Simulation summary

## PdAgZn₂ in P4/mmm, no. 123
HSE06 hybrid DFT results
remark: doubtful: it includes the strain energy of another functional's geometry
energy of formation: -0.4 eV/atom

## CuZrP2 in P4/nmm, (100) surface, 8.9 Å film
DFT (PBEsol) results
remark: doubtful
density of states within about 0.2 eV of the Fermi level: 0.375 states/eV per atom

## W₂B in I4/mcm, no. 140
DFT (PBEsol) results
density of states within about 0.4 eV of the Fermi level: 0.546 states/eV per atom

## TiSn2PtSe8 in P3m1, neutral Sn vacancy (site 2 of 2), 36-atom cell
DFT-LDA results
remark: doubtful: the moment doesn't fit the electron count, so bands are partly filled on this k-mesh
net spin moment of the cell: 1.083 μB
largest spin moment on one atom: 0.147 μB

## Ca₂LaN₂ (112̄0) surface in R3̄m, no. 166, 5.5 Å thick
TASK results
work function: 1.7 eV

## HgZn4STe4 in R3m, (11-20) surface, 6.4 Å film
HSE06 hybrid DFT results
calculated smallest direct gap: 2.333 eV

## Mg3PtGa3Ge2 in P-62m, (10-10) surface, 11.7 Å film
BEEF-vdW results
work function: 3.9 eV

## ScTeI in P3m1, neutral Te-on-I antisite, 27-atom cell
HLE17 results
remark: doubtful
net spin moment of the cell: 0.497 μB
largest spin moment on one atom: 0.103 μB

## Fe₂CoGe in F4̄3m, no. 216
HSE06 hybrid DFT results
net moment: 1.7 μB/atom
measured: saturation moment per atom 1.25 μB (polycrystal, 5 K, SQUID magnetometry at 5 T)

## NbW2S3Se3 in P3m1, V substituting for Nb, 1 in 4
r2SCAN+D3(BJ) results
density of states within about 0.4 eV of the Fermi level: 0.126 states/eV per atom
spin polarisation near the Fermi level: -37.24 %
net spin moment of the cell: 3.578 μB
largest spin moment on one atom: 1.355 μB

## LaRhNiGa₂ in P4/nmm, no. 129, neutral rhodium antisite on the nickel site (Rh_Ni), 30-atom supercell, referenced to the pure elements
HSE06 hybrid DFT results
remark: doubtful: it includes the strain energy of another functional's geometry
defect formation energy: -0.9 eV

## D019 Fe3Ga in P63/mmc
rMS-RPBEl results
density of states within about 0.4 eV of the Fermi level: 0.630 states/eV per atom
spin polarisation near the Fermi level: -26.69 %
largest spin moment on one atom: 2.308 μB
measured: Fe3Ga (Fm-3m): ordered moment 2.18 μB (for Fe, 298 K, site D)

## Ba₂LaTaO₆ in C2/m, no. 12, scandium incorporated on the tantalum sublattice (Sc_Ta), site fraction 1/4
HSE06 hybrid DFT results
remark: doubtful: it includes the strain energy of another functional's geometry
substitution energy: 5.6 eV

## ZrIr₃Ge₄ in Pm, no. 6
SCAN+rVV10 results
density of states within about 0.4 eV of the Fermi level: 0.446 states/eV per atom

## Ac2SiBr2, neutral Br vacancy in a sheet, 35-atom cell, from the pure elements
r2SCAN+D4 results
remark: doubtful: it includes the strain energy of another functional's geometry
defect formation energy: 4.0 eV

## Pb₇S₂Se₂Te₃ in P1̄, no. 2
r2SCAN-L results
remark: doubtful: it includes the strain energy of another functional's geometry
energy of formation: -0.6 eV/atom

## Ga₃N₂P in Imm2, no. 44
DFT (PBEsol) results
remark: doubtful: the gap is so narrow that the bands may be crossed or inverted
calculated smallest direct gap: 0.154 eV

## AgAl₅ in P3̄m1, no. 164
PET-OMAD-S (machine-learned potential) results
remark: without LO-TO splitting
top optical phonon: 318 cm-1

## ScAgGa in P31m
r2SCAN meta-GGA results
density of states within about 0.4 eV of the Fermi level: 0.439 states/eV per atom

## HfTa₃C₄ in Cmmm, no. 65
HSE06 hybrid DFT results
density of states within about 0.4 eV of the Fermi level: 0.246 states/eV per atom

## ordered Ta₀.₂₅Nb₀.₇₅S₂ in R3̄m, no. 166
r2SCAN meta-GGA results
remark: doubtful: it includes the strain energy of another functional's geometry
energy of formation: -1.2 eV/atom

## Mg₇In₂ in P3̄1m, no. 162, neutral magnesium antisite on the indium site (Mg_In), 27-atom supercell, In-rich conditions
MS2 results
remark: doubtful: it includes the strain energy of another functional's geometry
defect formation energy: 0.2 eV

## Ti₂Cr₂GaS₈ in Imm2, no. 44, neutral gallium antisite on the chromium site (Ga_Cr), supercell of 26 atoms
HSEsol results
net spin moment of the cell: 11 μB
largest spin moment on one atom: 2.912 μB

## MgSn₃ in I4/mmm, no. 139, bismuth incorporated on the tin sublattice (Bi_Sn) (site 2 of 2), site fraction 1/24
HSEsol results
density of states within about 0.4 eV of the Fermi level: 0.441 states/eV per atom

## HfSnPtS6 in P312, sheet, 4 layers
r2SCAN+rVV10+SOC results
ionization energy: 6.7 eV

## Al3B3P4As2 in Cm, Cd substituting for Al (site 1 of 3), 1 in 6
r2SCAN meta-GGA results
substitution energy: 1.6 eV

## In₃Se (101̄0) surface in R3̄m, no. 166, 3.4 Å thick
HSE06 hybrid DFT results
remark: doubtful: it includes the strain energy of another functional's geometry
surface energy: 0.3 J/m2

## YSc₂InN₄ in Cmmm, no. 65
DD-r2SCANH results
calculated widest gap near the Fermi level: 1.865 eV
calculated gap between filled and empty levels: 1.865 eV

## Zr₂CoNi (0 1 0) surface in P2₁/m, no. 11, 8.0 Å thick
HSE06 hybrid DFT results
density of states within about 0.2 eV of the Fermi level: 0.566 states/eV per atom

## HfSTe in P3m1, sheet, 2 layers
HSE12s results
electron affinity: 4.6 eV

## SrBiAs (0 0 1) surface in Cmcm, no. 63, 8.7 Å thick
MACE-MPA-0 (machine-learned potential) results
remark: doubtful: the cells may differ in a second way, such as a distortion that only some of them made, so their differences needn't come from the stated change
surface energy: 0.3 J/m2

## MoFe₂Pt₃ (1 0 1) surface in P4/mmm, no. 123, 10.5 Å thick
HSE06 hybrid DFT results
remark: doubtful: it includes the strain energy of another functional's geometry
surface energy: 2.2 J/m2